Computed values

crystal	symmetry	method	volume [Å^3/atom]	expt.
SrCa2AsBr3	P4/mmm	DFT (LDA)	29	-
Al3As2P	I-4m2	DFT (LDA)	22	-
SnHfGe2O8	P2	DFT-PBEsol	11	-
diamond cubic Si	Fd-3m	RPBE	21	volume 20.02 Å³/atom (298 K, diffraction)
ordered K2.5Na0.5AuO	I4/mmm	DFT-PBEsol	26	-
ordered Cd0.25Hg0.75S0.25Te0.75	Pmm2	MACE-MPA-0 (machine-learned potential)	34	-
Al2GaAs3	Cmc21	GFN1-xTB (tight binding)	22	-
ordered Si0.5Ge0.5O2	I4_1md	DFT (LDA)	8	-
ordered Ba0.5Sr0.5SnO2	P2_1	SevenNet-l3i5+D3(BJ) (machine-learned potential)	19	-
elemental tantalum (Ta)	Im-3m	DFT-PBEsol	18	volume 18.06 Å³/atom (diffraction)
Co2PdNi2	I4mm	EAM (force field)	12	-
AgCuCl2	P3m1	PET-OMat-S (machine-learned potential)	23	-
Pt2GeSi	Pmma	PET-MAD-S 1.6 (machine-learned potential)	15	-
vanadium oxymonochloride (VOCl)	Pmmn	rev-vdW-DF2	16	volume 16.44 Å³/atom (diffraction)
ordered Zn0.5Cd0.5Te	Pm	SevenNet-0 (machine-learned potential)	33	-
Si3GeO8	P3m1	DFT-PBE	18	-
Mo6PtAl	Pm-3	MACE-MPA-0 (machine-learned potential)	16	-
YScN2	P4/mmm	DFT-PBE	13	-
ordered Sn0.25Si0.25Ge0.5O2	P-1	rigid-ion Morse (force field)	10	-
SnGe2S2O4	P1	DFT-r2SCAN	18	-
Ba2SrHg3	P-3m1	DFT-PBEsol	33	-
L21 Co2MnGa	-	PET-OMat-S (machine-learned potential)	12	-
AlGa5N6	P31m	MACE-MPA-0 (machine-learned potential)	12	-
ordered Ga0.75Al0.25Sb	Cm	DFT (LDA)	28	-
CaMg3Cl8	C2/m	r2SCAN+rVV10	23	-
TlBiSeTe	R3m	DFT-PBEsol	31	-
Cs4MnCoS4	I222	DFT-PBE	33	-
beta-trisilicon tetranitride	-	PET-OMat-S+D3(BJ) (machine-learned potential)	10	volume 10.39 Å³/atom (200 K, diffraction)
H2P2ZrO6	P-3m1	PET-MAD-S 1.6+D3(BJ) (machine-learned potential)	13	volume 12.89 Å³/atom (diffraction)
C14 TaCo2	P63/mmc	DFT-PBEsol	12	TaCo2 (Fd-3m): volume 12.59 Å³/atom (diffraction)
Hf2CoPt3Si4	Cm	DFT-PBEsol	15	-
cubic double perovskite barium yttrium niobate	-	DFT-r2SCAN	15	volume 14.99 Å³/atom (diffraction)